DFT results

* TlCaSbBr6 (P312): DFT (PBEsol) (remark: doubtful) CBM effective mass 1.08 m_e
* triclinic C30H36Br2N2O4 (P-1): HISS calculated electronic band gap 2.87 eV
* Mn3Sn (P63/mmc), +1.2% shear strain between [0001] and [1-100]: r2SCAN meta-GGA average DOS within approximately ±0.2 eV of the Fermi level 0.793 states/eV per atom, spin polarisation in the vicinity of the Fermi level -53.64 %, max. atomic spin moment ms 3.828 Bohr magnetons; vs measured: unstrained Mn3Sn (P63/mmc): ordered moment = 3 μB (for Mn, by neutron diffraction)
* trigonal Ga3Co2 (P-3m1), +1% uniaxial strain along [0001]: DFT (PBEsol) calculated electronic band gap 0.00 eV
* orthorhombic Rh2Ru3Sc6 (Immm): r2SCAN+SOC formation enthalpy -0.70 eV/atom
* Nb3Sb (Pm-3n): LAK (remark: doubtful: the average over energy may be far from the value at the Fermi level itself, and can even change the other way) average DOS within approximately ±0.2 eV of the Fermi level 0.414 states/eV per atom
* orthorhombic LaMgNO (Pca2_1): OFR2 volume 15.4 Å³/atom
* rhombohedral SrB2PbO6 (R-3): MACE-MPA-0 (machine-learned potential) elastic stiffness constant C44 34.02 GPa, Poisson's ratio νH in the Hill approximation 0.311, polycrystalline longitudinal sound velocity 5.266 km s⁻¹, aggregate shear-wave velocity VS 2.759 km s⁻¹, θD from the mean sound velocity 389.3 K
* tetragonal FeSiAl (I4mm): WC average DOS within approximately ±0.2 eV of the Fermi level 0.366 states/eV per atom, mean magnitude of the group velocity on the Fermi surface 3.217 10⁵ m/s, spin polarisation in the vicinity of the Fermi level 2.32 %, max. atomic spin moment ms 1.006 Bohr magnetons
* monoclinic PdPtSi2 (P2_1/m), +1.2% biaxial strain in the (010) plane: PET-OMAD-S (machine-learned potential) energy relative to the unstrained structure 2.024 meV atom⁻¹, mean in-plane stress σ∥ (positive = tensile) 1.847 GPa
* Ru4Rh3Co (Pm), +1.6% biaxial strain in the (001) plane: BEEF-vdW average DOS within approximately ±0.2 eV of the Fermi level 1.146 states/eV per atom, spin polarisation in the vicinity of the Fermi level 5.75 %, max. atomic spin moment ms 1.559 Bohr magnetons
* tetragonal VAs2 (I4/mmm): r2SCAN meta-GGA θD from the mean sound velocity 390.9 K
* Ba3As2S8 (P-3m1): DFT (PBEsol) formation enthalpy -1.12 eV/atom
* trigonal ordered CdSe0.5Te0.5 (P3m1), +2% biaxial strain in the (11-20) plane: r2SCAN meta-GGA volume 32.7 Å³/atom
* orthorhombic MnCaBaO4 (Fmm2): DFT (PBEsol) (remark: doubtful: it relaxed to a cell whose proportions differ from the given one's by over 8%) directionally averaged hole effective mass (harmonic mean) 1.641 m_e, max. atomic spin moment ms 2.537 Bohr magnetons
* tetragonal Au2TlPO4 (I-42m): DFT (PBEsol) directionally averaged hole effective mass (harmonic mean) 1.041 m_e, median optical excitation energy 4.730 eV